Q: What does PBE give for Ti2HfCN2 (space group P3m1) (+2% strain applied along the [0001] axis)?
A: The a is 3.095 Å, the cell length c is 15.43 Å, the volumetric mass density is 8.153 g/cc, the ⟨dNN⟩ is 2.182 Å, the minimum distance from Ti to its nearest neighbors is 2.151 Å and the largest Ti–ligand distance in the first coordination shell is 2.227 Å.

Task: estimate the PBEsol result for BaPbHf2O6 (space group P4/mmm).
Answer: a 4.132 Å, cell length c 8.259 Å, volumetric mass density 9.392 g/cc, ⟨dNN⟩ 2.231 Å, minimum distance from O to its nearest neighbors 2.043 Å and largest O–ligand distance in the first coordination shell 2.087 Å

Task: estimate the PBE result for CoCu (space group Cm).
Answer: a 11.08 Å, b-axis lattice constant 2.520 Å, cell length c 5.056 Å, volumetric mass density 8.877 g/cc, ⟨dNN⟩ 2.458 Å and β angle of the conventional unit cell 103.2 deg

Task: estimate the r2SCAN result for SnGeSi (space group P3m1) (-1.2% strain applied along the [0001] axis).
Answer: a 4.181 Å, cell length c 10.12 Å, volumetric mass density 4.754 g/cc, ⟨dNN⟩ 2.519 Å, minimum distance from Ge to its nearest neighbors 2.443 Å and largest Ge–ligand distance in the first coordination shell 2.589 Å

Q: What does PBE give for Fe4Cu13Si4 (space group F-43m)?
A: The a is 10.34 Å.

Q: What does r2SCAN give for hafnia (space group C2/m) (-1.6% equibiaxial strain in (100))?
A: The a is 13.20 Å, the b-axis lattice constant is 3.886 Å, the cell length c is 6.850 Å, the volumetric mass density is 8.267 g/cc, the ⟨dNN⟩ is 1.974 Å and the minimum distance from O to its nearest neighbors is 1.900 Å.
When unstrained HfO2 (phase not stated) is measured, the density is 10.2 g/cm³.

Task: estimate the PBEsol result for YBi2O4Cl (space group P4/mmm).
Answer: a 3.845 Å, cell length c 8.830 Å, volumetric mass density 7.713 g/cc, ⟨dNN⟩ 2.381 Å, minimum distance from Cl to its nearest neighbors 3.331 Å and largest Cl–ligand distance in the first coordination shell 3.845 Å
When it is measured, a = 3.849, c = 8.885 Å (diffraction).

Task: estimate the PBEsol result for La6ZnInC2 (space group P4/mmm).
Answer: a 5.146 Å, cell length c 10.25 Å, volumetric mass density 6.346 g/cc and ⟨dNN⟩ 2.779 Å